Calculated properties

With r²SCAN, we obtain for MgMn6Ge6 (magnesium manganese germanide) (P6/mmm) (remark: the magnetic order is undecided) a largest atomic moment of 2.49 μB, a magnetisation of 0.00 T, a size of the spin polarisation at Fermi level of 0.0 % and a lead of parallel spins over the best other order of 0.0 meV per magnetic atom. In experiments on it, the ordered moment is 2.02 μB (for Mn, 1.4 K, neutron powder diffraction) and the saturation moment per atom is 0.9385 μB (polycrystal, in a saturating field, 5 K, magnetisation at 9 T). With r²SCAN, we obtain for Gd2ScH3S3 (P-62m) a largest atomic moment of 6.83 μB, a magnetisation of 0.00 T and a lead of parallel spins over the best other order of -2 meV per magnetic atom. With r²SCAN+U, we obtain for BaMnSi2O6 (P2_1) a largest atomic moment of 4.02 μB, a magnetisation of 0.00 T and a lead of parallel spins over the best other order of -20 meV per magnetic atom. Calculations on intermetallic Ta2Ru (I4/mmm) with r²SCAN yield a largest atomic moment of 0.23 μB, a magnetisation of 0.05 T, a size of the spin polarisation at Fermi level of 42 % and a lead of parallel spins over the best other order of 6 meV per magnetic atom.